Calculations on AgCsO [I4/mmm, tetragonal] with GLLB-SC yield a computed E_gap of 3.66 eV.

Calculations on TaSn [P63/mmc] with PBEsol yield a computed E_gap of 0.00 eV.

Calculations on rhombohedral barium titanium oxide with GW (G0W0@PBE) yield a computed E_gap of 3.92 eV. As measured, BaTiO3 (tetragonal, P4mm) has a band gap of 3.3 eV.

Calculations on Be₂CdN₂ [P-3m1, trigonal] (on the lattice of MgBe2N2) with HSE06@PBE yield a computed E_gap of 4.00 eV.

With PBE+SOC, we obtain for zinc-blende gallium(III) phosphide [F-43m, cubic] a computed E_gap of 1.57 eV. When it is measured, the band gap is 2.26 eV (300 K).

Calculations on SnZrHf₂Se₈ [P2/m, monoclinic] (on the lattice of Hf2ZrSnS8) with PBE+D3(BJ) yield a computed E_gap of 0.00 eV.

With r²SCAN, we obtain for AlCu [P-6m2] (+2.4% biaxial strain in the (0001) plane) a computed E_gap of 0.00 eV. When unstrained AlCu (body-centered orthorhombic) is measured, the band gap is 0 eV (metallic, no gap).

With LDA (VWN), we obtain for W₃V₂Nb [Cmmm, orthorhombic] a computed E_gap of 0.00 eV.